DFT results

Compound	Space group	Case	measured	Functional	Remark	Result
AlSiTa$_{4}$	I422	-	-	DFT-LDA	-	volume 16.0 Å^3/atom
MoNi$_{2}$	C2/c	-	-	HSE	-	theoretical electronic band gap 0.00 eV
CSiTi$_{2}$	P4/mmm	-	-	DFT-LDA	-	θ$_{D}$^el 645.0 K
orthorhombic GdO$_{3}$Sc	-	+3% [100] uniaxial strain, lateral dimensions fixed	-	HSE	-	theoretical electronic band gap 5.98 eV
InO$_{4}$V-V	-	-	InO4V (Cmcm): volume = 13.53 Å³/atom (diffraction)	PET-OMat-S (machine-learned potential)	-	volume 11.5 Å^3/atom
Co$_{3}$NiZr$_{8}$	P422	-	-	HSE	-	theoretical electronic band gap 0.00 eV
Hf$_{4}$N	Pm$\bar{3}$m	-0.75% uniaxial deformation along [001]	-	HSE	-	softest optical mode frequency at q = 0 (negative if unstable) 83.43 1/cm
BaZrN2	I-42d	-	-	DFT-LDA	doubtful: it includes the strain energy of another functional's geometry	enthalpy of formation -1.77 eV per atom
theta-Al$_{2}$O$_{3}$	-	ε$_{biax}$ = -2% in the (001) plane	unstrained Al2O3 (C2/m): volume = 9.37 Å³/atom (diffraction)	PET-MAD-S 1.6 (machine-learned potential)	-	volume 9.1 Å^3/atom
As$_{2}$KMg$_{2}$Rb	P4mm	-	-	GGA-PBEsol	-	enthalpy of formation -0.67 eV per atom
LaPRh	P6$_{3}$/mmc	-	LaPRh (I41md): band gap = 0 eV (a metal, no gap)	PBEsol+DMFT	-	theoretical electronic band gap 0.00 eV
Hg$_{3}$I$_{3}$N	Pm	-	-	AM05	-	enthalpy of formation -0.09 eV per atom
As$_{3}$Ga$_{4}$In$_{3}$P$_{4}$	R3m	-	-	AK13	-	effective mass of electrons 0.13 mₑ
NiSiZn$_{2}$	I$\bar{4}$m2	-	-	r²SCAN	-	volume 12.5 Å^3/atom
Ta$_{5}$Zr	P2/m	-	-	GGA-PBEsol	-	volume 18.3 Å^3/atom
Cd$_{2}$HgMg$_{2}$Te$_{5}$	Imm2	ε$_{biax}$ = +1.6% in the (100) plane	-	r²SCAN	-	unit-cell parameter a 4.565 Å; lattice parameter b 23.46 Å; lattice parameter c 6.595 Å; theoretical density 5.227 g cm⁻³; average distance from each atom to its closest neighbor 2.827 Å; shortest Hg–neighbor distance in the first coordination shell 2.862 Å